Simulation summary

| compound | space group | system | functional | remark | result | experiment |
|---|---|---|---|---|---|---|
| Co₄Li₇O₁₁ | P1 | - | r2SCAN+U | the magnetic order is undecided | total magnetic moment per atom 0.05 μ_B/atom | - |
| Fe₂GaH₄MnO₈ | P2₁ | - | r²SCAN | - | calculated electronic band gap 0.62 eV | - |
| BrFeY | P-3m1 | - | r2SCAN+rVV10 | - | formation energy from the elements -0.94 eV atom⁻¹ | - |
| anti-bixbyite Be₃P₂ | - | - | HSE06 | - | calculated electronic band gap 1.47 eV | - |
| La2LuNiO6 | P21/c | - | r²SCAN | - | calculated electronic band gap 0.16 eV | - |
| GdPt | Fm-3m | - | GGA-PBE | - | total magnetic moment per atom 0.00 μ_B/atom | GdPt (Pnma): saturation moment per atom 3.35 μB (polycrystal, 4.2 K, spontaneous magnetization) |
| V5C2N3 | I4/mmm | no spin | r²SCAN | - | density 6.09 g/cm3; crystal binding energy relative to isolated atoms 6.21 eV atom⁻¹; D(E_F) 0.61 per eV per atom | - |
| IRb | P6₃/mmc | - | r2SCAN+rVV10 | - | V/N 61.2 Å^3/atom | IRb (Fm-3m): volume 49.21 Å³/atom (diffraction) |
| Mo(OH)₃·H₂O | P1 | - | r2SCAN+U+rVV10 | - | formation energy from the elements -1.28 eV atom⁻¹ | - |
| NaOs₂P₂ | I4/mmm | - | r²SCAN | - | density 9.89 g/cm3; energy above the convex hull of competing phases 35 meV atom⁻¹; crystal binding energy relative to isolated atoms 5.23 eV atom⁻¹; D(E_F) 0.50 per eV per atom | - |
| BaCsInSe₃ | Cmcm | - | GGA-PBE | - | calculated min. direct gap 1.10 eV | - |
| Mn₃Pt₅Zn₂ | P4/m | - | r²SCAN | - | formation energy from the elements -0.70 eV atom⁻¹ | - |
| Mg₃PoSe₂ | Cmc2₁ | - | DD-r2SCANH with spin-orbit coupling | - | calculated electronic band gap 3.05 eV | - |
| Co₃HgO₆ | C2/m | - | r2SCAN+U | - | density 6.89 g/cm3; energy above the convex hull of competing phases 71 meV atom⁻¹ | - |
| B₂Ba₂CrO₆ | C2/m | - | r2SCAN+U+rVV10 | - | density 5.06 g/cm3 | - |
| MgO₇S₂ | P-1 | - | GGA-PBE | - | V/N 14.1 Å^3/atom | - |
| HfTaC2 | R-3m | - | GGA-PBE | - | density 13.47 g/cm3; energy above the convex hull of competing phases -41 meV atom⁻¹; crystal binding energy relative to isolated atoms 8.37 eV atom⁻¹; D(E_F) 0.29 per eV per atom | Ta0.5Hf0.5C (alloy, rock salt, Fm-3m): density 13.6 g/cm³ (X-ray diffraction) |
| Ag₃O₁₂Pd₅ | Immm | - | r²SCAN | - | density 7.51 g/cm3; energy above the convex hull of competing phases 3 meV atom⁻¹; crystal binding energy relative to isolated atoms 3.59 eV atom⁻¹; D(E_F) 0.28 per eV per atom | - |
| CaMg₂Sb₂ | P-3m1 | - | r²SCAN | - | formation energy from the elements -0.89 eV atom⁻¹ | - |
| Ba₄I₂O₃ | Ibam | - | r²SCAN | - | formation energy from the elements -2.56 eV atom⁻¹ | - |
| Er₅Sb₂Si₂ | Cmce | - | LDA | 4f moments left out | total magnetic moment per atom 0.00 μ_B/atom | - |
| NiTcO3 | R32 | transition: Néel | PBE force theorem, Monte Carlo | - | T_N (magnetic force theorem) 668 K | - |
| MgO₃Pt | R-3 | - | HSE06 | - | calculated electronic band gap 3.87 eV | - |
| RbSe₃Ta | R3m | - | HSE06 | - | calculated min. direct gap 0.62 eV | - |
| F₂KNa | I4₁/amd | - | HSE06 | - | calculated min. direct gap 8.04 eV; density 2.57 g/cm3; energy above the convex hull of competing phases 50 meV atom⁻¹ | - |
| Fe₃O₁₀V₂ | P-1 | - | r2SCAN+U | - | density 3.93 g/cm3 | - |
| Be₆Fe₂O₉ | Cm | - | r2SCAN+U | - | bulk modulus 175 GPa | - |
| Bi₂O₃ | Iba2 | - | r2SCAN+rVV10 | - | formation energy from the elements -1.32 eV atom⁻¹ | Bi2O3 (monoclinic, P21/c): formation enthalpy -574 kJ/mol (298 K) |
| F₂ORu | C222₁ | - | r²SCAN | - | density 5.60 g/cm3; crystal binding energy relative to isolated atoms 4.35 eV atom⁻¹; D(E_F) 0.144 per eV per atom | - |
| CaCu₂MgN₂ | P-4m2 | - | HSE06 | - | calculated min. direct gap 2.00 eV | - |
| GeTa4O12 | I-4 | - | r²SCAN | - | density 7.44 g/cm3; energy above the convex hull of competing phases 3 meV atom⁻¹; crystal binding energy relative to isolated atoms 6.97 eV atom⁻¹ | - |
| Ni₃Si₄W₆ | C2/m | - | r²SCAN | - | calculated electronic band gap 0.00 eV | - |